Simulation summary

Q: What does PET-OMAD-S (machine-learned potential) give for Li2VBiO6 (R3) (+1% biaxial strain in the (0001) plane)?
A: The cell volume per atom is 11.1 Å3/atom.

Q: What does DFT (PBE) give for Ag$_4$SiCO$_6$ (C2)?
A: The cell volume per atom is 16.2 Å3/atom.

Task: estimate the DFT (PBEsol) result for Sc$_2$In$_3$AlN$_6$ (Pmm2) (at 4 GPa).
Answer: cell volume per atom 11.3 Å3/atom

Task: estimate the CHGNet 0.3.0 (machine-learned potential) result for Ag$_2$Cu$_3$NiSn$_2$ (Amm2) (-1% biaxial strain in the (001) plane).
Answer: cell volume per atom 16.1 Å3/atom

Task: estimate the r2SCAN meta-GGA result for Co$_8$SiGe$_3$ (P$\bar{6}$m2) (at 5 GPa).
Answer: cell volume per atom 10.7 Å3/atom

Task: estimate the SCAN result for B2 ruthenium aluminide.
Answer: cell volume per atom 13.1 Å3/atom
Experimentally, it has a volume of 13.39 Å³/atom (diffraction).

Q: What does r2SCAN meta-GGA give for SrMnSn$_2$ (I4/mmm) (remark: not the ground state)?
A: The cell volume per atom is 29.0 Å3/atom.

Q: What does MACE-MPA-0 (machine-learned potential) give for EuIn$_2$As$_2$ (P6$_3$/mmc) (+2% uniaxial strain along [1-100])?
A: The cell volume per atom is 28.8 Å3/atom.
Measurements on unstrained EuIn2As2 (P63/mmc) find a volume of 27.42 Å³/atom (90 K, diffraction).

Task: estimate the optB88-vdW result for Pb$_3$Ti$_2$SnO$_9$ (P4/mmm).
Answer: cell volume per atom 13.1 Å3/atom

Task: estimate the PBE+U result for Eu$_3$ReC$_7$ (Cmcm).
Answer: cell volume per atom 15.3 Å3/atom

Q: What does MACE-MPA-0 (machine-learned potential) give for HfMoCN (P3m1)?
A: The cell volume per atom is 11.5 Å3/atom.

Task: estimate the MACE-MPA-0 (machine-learned potential) result for MgZn$_4$S$_4$Se (R3m) (+4.5% uniaxial strain along [0001]).
Answer: cell volume per atom 22.1 Å3/atom

Task: estimate the DFT (PBE) result for cubic perovskite rubidium cadmium fluoride.
Answer: cell volume per atom 18.2 Å3/atom

Q: What does PW91 give for beta′-ZnAg (Pm-3m)?
A: The cell volume per atom is 16.0 Å3/atom.
Experimentally, ZnAg (Pm-3m) has a volume of 15.72 Å³/atom (diffraction).

Q: What does DFT-LDA give for α-hafnium?
A: The cell volume per atom is 20.9 Å3/atom.
As measured, it has a volume of 22.35 Å³/atom (diffraction).

Task: estimate the DFT (PBE) result for CaRuO$_2$Se (P4/mmm) (at 5 GPa).
Answer: cell volume per atom 15.5 Å3/atom

Q: What does DFT-LDA give for CaSn2CdO4 (Pm)?
A: The cell volume per atom is 17.4 Å3/atom.

Task: estimate the revTPSS result for GaB2Al3Sb6 (P31m).
Answer: cell volume per atom 25.2 Å3/atom

Q: What does DFT-LDA give for Ge2PbC3 (P3m1)?
A: The cell volume per atom is 13.5 Å3/atom.

Task: estimate the DFT (PBE) result for germanium dioxide (GeO$_2$) (C222$_1$).
Answer: cell volume per atom 17.0 Å3/atom
Experiment gives GeO2 (P42/mnm) a volume of 9.20 Å³/atom (diffraction).

Q: What does PET-MAD-S 1.6 (machine-learned potential) give for Ta$_5$NbC$_3$ (Cm) (-3% biaxial strain in the (100) plane)?
A: The cell volume per atom is 13.3 Å3/atom.

Q: What does rigid-ion Morse (force field) give for SnSiO4 (Cmmm) (+1.5% biaxial strain in the (001) plane)?
A: The cell volume per atom is 10.3 Å3/atom.

Task: estimate the MACE-MPA-0 (machine-learned potential) result for HfZr2TiS8 (I-42m).
Answer: cell volume per atom 20.6 Å3/atom

Q: What does PBE+D3(BJ) give for Cd$_2$HgS$_2$Se (P3m1) (+1.6% biaxial strain in the (0001) plane)?
A: The cell volume per atom is 27.2 Å3/atom.